{"compound": "cubic HfTa3C4", "space_group": "Pm-3m, No. 221", "method": "r2SCAN", "transport spin polarisation Pt (negative for minority spin) [%]": 0.00, "lowest intraband plasma frequency over all polarization directions [eV]": 7.35, "ħω_p (largest principal component) [eV]": 7.35, "ρ0λ [10⁻¹⁶ Ω m²]": 8.5, "minimum ρλ over the transport axes [10⁻¹⁶ Ω m²]": 8.5, "ρ0λ along the worst transport axis [10⁻¹⁶ Ω m²]": 8.5}
{"compound": "rhombohedral aluminium carbide", "method": "HSE06", "computed Eg (direct) [eV]": 2.88}
{"compound": "MgSn2O3", "space_group": "Pnma", "method": "r2SCAN", "volume per atom [Å³/atom]": 16}
{"compound": "hexagonal Hf3GaC2", "space_group": "P63/mmc, No. 194", "method": "r2SCAN", "transport spin polarisation Pt (negative for minority spin) [%]": 0.00, "lowest intraband plasma frequency over all polarization directions [eV]": 1.89, "ħω_p (largest principal component) [eV]": 4.59, "ρ0λ [10⁻¹⁶ Ω m²]": 21.8, "minimum ρλ over the transport axes [10⁻¹⁶ Ω m²]": 15.9, "ρ0λ along the worst transport axis [10⁻¹⁶ Ω m²]": 83.5}
{"compound": "LN-type zinc metastannate", "method": "HSE06", "computed bandgap [eV]": 3.1, "expt.": "band gap 3.4 eV"}
{"compound": "stannite-type CuZn2InS4", "method": "r2SCAN+rVV10", "density [g cm⁻³]": 4.51, "energy above the convex hull of competing phases [meV atom⁻¹]": 5, "cohesive energy (E_coh) [eV atom⁻¹]": 3.59}
{"compound": "perovskite lanthanum rhodate", "method": "r2SCAN", "B0 [GPa]": 191}
{"compound": "orthorhombic InAsSe", "space_group": "Pnma, No. 62", "method": "HSE06", "magnetic moment per atom [μB per atom]": 0.0}
{"compound": "fergusonite lanthanum niobate", "space_group": "C2/c, No. 15", "method": "DD-RSH-CAM with spin-orbit coupling", "computed Eg^dir − Eg (DD-RSH-CAM) [eV]": 0.15}
{"compound": "hexagonal Zr2InN", "space_group": "P63/mmc, No. 194", "method": "phonons alone in r2SCAN, at 300 K", "electron MFP at 300 K (r²SCAN, incl. SOC correction if any) [nm]": 6.6, "phonon-limited electrical resistivity at 300 K (r2SCAN, including any spin-orbit correction) [micro-ohm cm]": 31.47}
{"compound": "orthorhombic SrZnSb2", "space_group": "Pnma, No. 62", "method": "HSE06, intrinsic part, bands filled at 300 K", "σSH (HSE06) [ħ/e S/cm]": 152, "σSH (HSE06, spin ∥ spin current) [ħ/e S/cm]": 74}
{"compound": "triclinic SrV4O10", "space_group": "P-1, No. 2", "method": "r2SCAN+U", "remark": "without LO-TO splitting", "maximum zone-center phonon frequency (no LO-TO splitting) [cm-1]": 1029}
{"compound": "monoclinic Nd2Ta3Si4", "space_group": "P21/c, No. 14", "system": "(110) surface", "method": "r2SCAN", "work function Φ [eV]": 2.6}
{"compound": "Föppl-structure lithium peroxide", "method": "PBE0", "volume per atom [Å³/atom]": 8, "expt.": "volume 8.37 Å³/atom (diffraction)"}
{"compound": "tetragonal Ti5InAl4", "space_group": "P4/mmm, No. 123", "method": "r2SCAN, from the optical spectrum", "free-carrier plasma energy [eV]": 4.22}
{"compound": "tetragonal CaScBi", "space_group": "P4/nmm, No. 129", "system": "wavelength: 633, thickness: 10", "method": "r2SCAN, from the optical spectrum", "free-carrier plasma energy [eV]": 1.57}
{"compound": "inverse perovskite Ca3TlN", "method": "rev-vdW-DF2", "magnetic moment per atom [μB per atom]": 0.0}
{"compound": "cubic Fe13Ga3", "space_group": "Pm-3m, No. 221", "system": "(111) surface", "method": "r2SCAN", "γ_surf [J/m²]": 2.3}
{"compound": "trigonal Nb3SBr4Cl3", "space_group": "P3m1, No. 156", "system": "carriers: electrons", "method": "PBEsol, with HSE06's band energies", "electron mobility along the highest-mobility axis (full matrix elements) [cm2/V·s]": 4, "ab-plane electron mobility μe for tetragonal, trigonal or hexagonal symmetry [cm2/V·s]": 2, "c-axis electron mobility (tetragonal, trigonal or hexagonal) [cm2/V·s]": 4, "electron weighted mobility μw (mobility × DOS mass^(3/2)) [cm2/V·s]": 33, "momentum relaxation time τm of electrons [fs]": 5, "magnitude of the Seebeck coefficient at an electron concentration of 10¹⁸ cm⁻³ in that model [μV/K]": 660}
{"compound": "tetragonal Ti2NbBi", "space_group": "P42/mmc, No. 131", "system": "(102) surface", "method": "r2SCAN", "γ_surf [J/m²]": 1.5}
{"compound": "CaFe2O4", "space_group": "Pnma", "method": "hybrid HSE06, quasi-harmonic to first order", "mean linear thermal expansion coefficient from 300 to 1000 K calculated with HSE06 [ppm/K]": 12.33, "mean linear thermal expansivity αV/3 at 300 K from HSE06 [ppm/K]": 10.8, "thermodynamic Grüneisen parameter at 300 K calculated with the HSE06 hybrid functional": 1.84, "thermal pressure coefficient γV at 300 K calculated with HSE06 [MPa/K]": 5.67}
{"compound": "BaOs4Sb12", "space_group": "Im-3", "method": "r2SCAN", "magnetic moment per atom [μB per atom]": 0.0}
{"compound": "orthorhombic CaPdIn2", "space_group": "Cmcm, No. 63", "system": "(112) surface", "method": "r2SCAN", "work function Φ [eV]": 3.9}
{"compound": "tetragonal Ag2HgSiTe4", "space_group": "I-42m, No. 121", "method": "HSE06 with independent particles", "HSE06 high-frequency dielectric constant in the independent-particle approximation": 9.00, "linear absorption coefficient at a wavelength of 248 nm from HSE06 hybrid-functional bands [per μm]": 90.64}
{"compound": "monoclinic iron germanide", "system": "(010) surface", "method": "r2SCAN", "γ_surf [J/m²]": 1.3}
{"compound": "cubic Y3InO6", "space_group": "Ia-3, No. 206", "method": "r2SCAN", "remark": "without LO-TO splitting", "maximum zone-center phonon frequency (no LO-TO splitting) [cm-1]": 587}
{"compound": "ZnSnBi2", "space_group": "I-42d", "system": "(100) surface", "method": "r2SCAN+rVV10", "γ_surf [J/m²]": 0.6}
{"compound": "cubic TmRu", "space_group": "Pm-3m, No. 221", "method": "r2SCAN", "remark": "4f moments left out", "magnetic moment per atom [μB per atom]": 0.0}
{"compound": "hexagonal MnTa4S8", "space_group": "P63/mmc, No. 194", "method": "r2SCAN+rVV10", "heat of formation [eV atom⁻¹]": -1.3}
{"compound": "orthorhombic lithium manganese arsenate (LiMnAsO4)", "space_group": "Pnma, No. 62", "method": "r2SCAN+U", "B0 [GPa]": 83}
{"compound": "orthorhombic ZnAlON", "space_group": "Pmc21, No. 26", "system": "temperature: 300, mass of: Al, mass: 69.7", "method": "Boltzmann equation in r2SCAN, with Al's mass set to 69.7", "κl,avg (300 K, BTE, r2SCAN, mass of one element modified) [W m⁻¹ K⁻¹]": 32.62, "r2SCAN Boltzmann-transport lattice thermal conductivity κl along the best-conducting direction at 300 K after mass substitution on one element [W m⁻¹ K⁻¹]": 40.36, "lowest directional κL at 300 K (r2SCAN, phonon BTE, mass of one element altered) [W m⁻¹ K⁻¹]": 26.49, "lattice thermal conductivity anisotropy κ_max/κ_min at 300 K with one element's mass changed (BTE, r2SCAN)": 1.52, "orientationally averaged lattice thermal conductivity κl at 300 K with monoisotopic elements and mass substitution on one species (Peierls–Boltzmann equation, r2SCAN) [W m⁻¹ K⁻¹]": 33.66, "mean fractional linewidth ⟨Γ/ω⟩ at T = 300 K from the phonon BTE (r2SCAN, one element assigned a different mass) [%]": 0.95}
{"compound": "monoclinic aluminium niobate", "method": "r2SCAN", "shear modulus [GPa]": 82, "tensile modulus [GPa]": 216}